First-principles data

| Formula | Space group | Case | observed | Functional | Result |
|---|---|---|---|---|---|
| SnPtSSe3 | No. 156 | phosphorus replacing sulfur (PS), 1 in 4 | - | r2SCAN+D3(BJ) | lattice constant a 3.760 Å; lattice constant c 10.84 Å; mean distance from the doped site to its 3 nearest neighbours 2.587 Å; change in volume per atom -4.131 % |
| SnZnSeTe | No. 156 | aluminum replacing tin (AlSn) (3-fold site), 1 in 8 | - | rev-vdW-DF2 | lattice constant a 4.151 Å; lattice constant c 16.23 Å; mean distance from the doped site to its 3 nearest neighbours 2.571 Å; change in volume per atom -0.140 % |
| marcasite ruthenium diphosphide | - | cobalt replacing ruthenium (CoRu), 1 in 8 | - | DFT-PBE | lattice constant a 5.117 Å; lattice constant b 5.889 Å; lattice constant c 2.894 Å; mean distance from the doped site to its 6 nearest neighbours 2.310 Å; change in volume per atom -1.219 % |
| Bi2O2S | I4/mmm | P substituting for O, 1 in 10 | - | DFT-PBEsol | lattice constant a 3.889 Å; lattice constant c 12.04 Å; mean distance from the doped site to its 4 nearest neighbours 2.584 Å; change in volume per atom 4.876 % |
| zirconium diarsenide (ZrAs2) | No. 62 | - | a = 6.801, b = 3.688, c = 9.033 Å (orthorhombic PbCl2-type, Pnma setting, quoted from earlier crystallographic work, on the paper's own axes) | DFT-PBE | lattice constant a 6.853 Å; lattice constant b 3.717 Å; lattice constant c 9.122 Å |
| CuAu-ordered GaAs0.5Sb0.5 | No. 115 | tin replacing antimony (SnSb), under +2.4% of biaxial strain in the (001) plane, 12.5% Sn | - | DFT-PBEsol | lattice constant a 4.278 Å; lattice constant c 5.745 Å; mean distance from the doped site to its 4 nearest neighbours 2.599 Å; change in volume per atom 0.139 % |
| NbMoS4 | No. 187 | under +3% of biaxial strain in the (0001) plane | - | rVV10 | lattice constant a 3.323 Å; lattice constant c 12.27 Å |
| zinc silicon phosphide (ZnSiP2) | No. 156 | copper replacing zinc (CuZn), 25% Cu | - | DFT-PBEsol | lattice constant a 3.695 Å; lattice constant c 6.245 Å; mean distance from the doped site to its 4 nearest neighbours 2.216 Å; change in volume per atom -2.134 % |
| rhombohedral bismuth triiodide | - | - | a = 7.498 Å (BiI3 type), density = 5.64 g/cm³ (printed as specific gravity) | PBE+D3(BJ) | lattice constant a 7.526 Å; lattice constant c 20.64 Å; density 5.804 g/cm³; mean distance to the nearest neighbour 3.089 Å; mean spacing of the layers 6.879 Å |
| TiCo3 | - | slab model of the (111) surface, about 8 Å thick | - | DFT-PBEsol | lattice constant a 5.015 Å; mean distance to the nearest neighbour 2.455 Å; height between the outermost atoms 6.164 Å |
| Ge2Si3 | C2/m | Bi substituting for Ge (next to 4 Ge), 1 in 12 | - | DFT-PBE | lattice constant a 6.913 Å; lattice constant b 3.981 Å; lattice constant c 16.37 Å; mean distance from the doped site to its 4 nearest neighbours 2.712 Å; change in volume per atom 2.545 % |
| GeSi5 | No. 156 | - | - | DFT-PBE | lattice constant a 3.904 Å; lattice constant c 9.557 Å; density 2.805 g/cm³; mean distance to the nearest neighbour 2.377 Å; shortest distance between two atoms other than H 2.365 Å |
| AlB2-type zirconium diboride | No. 191 | - | a = 3.2, c = 3.5 Å (hexagonal), density = 6.12 g/cm³ (hexagonal) | DFT-PBE | lattice constant a 3.171 Å; lattice constant c 3.543 Å; density 6.075 g/cm³; mean distance to the nearest neighbour 2.070 Å; mean distance from Zr to its 12 nearest neighbours 2.547 Å |
| ScInAl2O6 | No. 146 | zinc replacing aluminum (ZnAl) (site 2 of 2), 1 in 8 | - | DFT-PBEsol | lattice constant a 5.134 Å; lattice constant c 13.39 Å; mean distance from the doped site to its 6 nearest neighbours 2.061 Å; change in volume per atom 1.988 % |
| ZnSiPAs | No. 9 | - | - | DFT-PBEsol | lattice constant a 7.743 Å; lattice constant b 7.750 Å; lattice constant c 6.562 Å |
| Sn3Ge3N8 | R3 | C substituting for N (next to 3 Sn), 1 in 16 | - | DFT-PBEsol | lattice constant a 10.16 Å; lattice constant c 6.216 Å; mean distance from the doped site to its 3 nearest neighbours 2.031 Å; change in volume per atom 1.637 % |
| WReO6 | No. 123 | - | - | DFT-PBE | lattice constant a 3.814 Å; lattice constant c 7.630 Å |
| Ir3Pt | Cmmm | - | - | DFT-PBE | lattice constant a 5.498 Å; lattice constant b 7.784 Å; lattice constant c 2.762 Å |
| Ti4Si3Ge | Pmmm | Nb substituting for Ti (site 1 of 2), 25% Nb | - | DFT-PBEsol | lattice constant a 3.577 Å; lattice constant b 4.408 Å; lattice constant c 7.536 Å; mean distance from the doped site to its 12 nearest neighbours 2.789 Å; change in volume per atom 2.169 % |
| PtNi3Si4 | Pm | - | - | DFT (r2SCAN) | lattice constant a 5.235 Å; lattice constant b 3.401 Å; lattice constant c 5.719 Å; β of the conventional cell 90.21 ° |
| TaMoC2 | No. 187 | niobium replacing tantalum (NbTa), 11.1% Nb | - | DFT (r2SCAN) | lattice constant a 2.978 Å; lattice constant c 5.697 Å; mean distance from the doped site to its 6 nearest neighbours 2.276 Å; change in volume per atom 0.024 % |
| AgAl | P-6m2 | - | - | DFT-PBE | lattice constant a 2.980 Å; lattice constant c 4.405 Å; density 6.608 g/cm³; mean distance to the nearest neighbour 2.795 Å; shortest distance between two atoms 2.795 Å |
| ordered Hf0.5Ti0.5C | No. 166 | niobium replacing hafnium (NbHf), 14.3% Nb | - | DFT (r2SCAN) | lattice constant a 3.173 Å; lattice constant c 15.47 Å; mean distance from the doped site to its 6 nearest neighbours 2.242 Å; change in volume per atom -0.834 % |
| HfZrTi2Se8 | Pmm2 | In substituting for Ti (site 1 of 2), 1 in 4 | - | DFT-PBEsol | lattice constant a 3.605 Å; lattice constant b 5.221 Å; lattice constant c 16.18 Å; mean distance from the doped site to its 6 nearest neighbours 2.737 Å; change in volume per atom 2.355 % |